First-principles data

formula & symmetry & system & method & remark & result & measured \\
\hline
LaLuCu2O2Se2 & P4mm & -1.6% uniaxial strain along [100] & r2SCAN+D4 & - & volume per atom 17 Å³ per atom & - \\
Li3AgCl4 & #160 & (0001) in-plane biaxial strain of -1% & BLYP & - & strain energy 0.487 meV/atom; mean in-plane stress (negative in compression) -0.328 GPa & - \\
TaMoSiC3 & #156 & - & PET-OMat-S (machine-learned potential) & - & arithmetic mean of the Voigt and Reuss shear moduli 61.12 GPa; E_Hill 166.3 GPa; single-crystal elastic constant C11 294.1 GPa; single-crystal elastic constant C12 127.3 GPa; single-crystal elastic constant C13 144.3 GPa; single-crystal elastic constant C33 386.9 GPa & - \\
Sb2S & #129 & - & HSE06+D3(BJ) & - & volume per atom 23 Å³ per atom & - \\
LuZnPO & #166 & - & PBEsol & - & compression modulus 114 GPa & - \\
IrSbSe & #198 & in the IrSbS lattice & DD-r2SCANH & - & theoretical VBM–CBM gap 1.7 eV & - \\
LaInO3 (lanthanum indium oxide) & #167 & - & LDA & - & volume per atom 13 Å³ per atom & LaInO3 (Pnma): volume 13.97 Å³/atom (295 K, diffraction) \\
NaLa2TaS6 & #14 & - & AM05 & doubtful: it includes the strain energy of another functional's geometry & enthalpy of formation -1.6 eV atom⁻¹ & - \\
Y2InCu3 & #99 & - & PBEsol & - & volume per atom 19 Å³ per atom & - \\
Cs2Rb2Mg3CdP4 & Fmm2 & - & r2SCAN & - & highest zone-center phonon frequency of the computed cell 322.2 1/cm; E_mix (ref. CsRbMg2P2 and CsRbCd2P2, both P4mm) -3.399 meV/atom & - \\
ZrSi2CGe2 & #44 & - & HSE06 & - & volume per atom 19 Å³ per atom & - \\
Ru4As6BiP & #8 & - & LDA & doubtful: it includes the strain energy of another functional's geometry & enthalpy of formation -0.3 eV atom⁻¹ & - \\
MgBeZnSe3 & #156 & +2.4% shear, axes [1-100] and [0001] & N12 & - & theoretical VBM–CBM gap 2.1 eV & - \\
AlScN2 & C2/m & +3% biaxial strain in the (100) plane & r2SCAN & - & longest Al bond length in the first coordination shell 2.306 Å; out-of-plane strain normal to (100) -0.991 % & - \\
NbTi2C2 & #166 & - & r2SCAN & - & ρλ along the c-axis 10.99 10⁻¹⁶ Ω m² & - \\
La2Ge2Se & #166 & - & PET-OMat-S (machine-learned potential) & - & volume per atom 26 Å³ per atom & - \\